Task: estimate the AM05 result for Nb substituting for Si in beta-Y2Si2O7 (C2/m) (1 in 6) (remark: doubtful: it includes the strain energy of another functional's geometry).
Answer: substitution energy 2.65 eV

Task: estimate the r²SCAN result for a neutral vacancy on the Nb sublattice in orthorhombic CoNbAs (Pnma) (24-atom cell, μ_i = μ_i(pure element)).
Answer: formation energy 0.74 eV

Task: estimate the DFT-LDA result for a neutral vacancy on the N sublattice (site 6 of 7) in monoclinic InSc5YN7 (Cm) (28-atom cell, μ_i = μ_i(pure element)) (remark: doubtful: it includes the strain energy of another functional's geometry).
Answer: formation energy 2.42 eV

Q: What does PET-OMAD-S (machine-learned potential) give for monoclinic Pd7Ti3(100) surface (C2/m) (13.7 Å thin film)?
A: The surface energy is 2.01 J/m2.

Task: estimate the HSEsol result for the (11-20) surface of LuTlS2 (R-3m) (7.7 Å film).
Answer: electron affinity 2.99 eV

Q: What does GGA-PBEsol give for a neutral Fe vacancy (site 3 of 6) in Fe14CoSi (Cmmm) (32-atom cell)?
A: The density of states within about 0.4 eV of the Fermi level is 1.029 states/eV per atom, the spin polarisation near the Fermi level is 5.12 %, the net spin moment of the cell is 60.51 μB and the largest spin moment on one atom is 2.452 μB.

Task: estimate the HSEsol+SOC result for SrCa3Ge2 (Pmc21).
Answer: calculated band gap 0.79 eV

Q: What does HISS+SOC give for a nanosheet of monoclinic RhSbSe4 (C2/m) (3 layers thick)?
A: The calculated band gap is 1.20 eV.

Task: estimate the GGA-PBEsol result for orthorhombic PtCo6Nb5 (Immm).
Answer: formation energy -0.15 eV/atom

Task: estimate the PBEsol+DMFT result for triclinic CoSb2F12 (cobalt(II) hexafluoroantimonate) (P-1).
Answer: largest lasting moment of a d shell in the paramagnet 2.930 μB and largest instantaneous moment of a d shell 2.943 μB

Task: estimate the HSE result for tetragonal CuBaSeF (P4/nmm).
Answer: calculated widest gap near the Fermi level 2.579 eV and calculated gap between filled and empty levels 2.579 eV
As measured, CuBaSeF (P4/nmm) has an optical gap of 3.0 eV (at about 300 K).

Task: estimate the GGA-PBEsol result for a Pd-on-Ag substitution in tetragonal AgTi2 (I4/mmm) (1 out of 9).
Answer: substitution energy -1.02 eV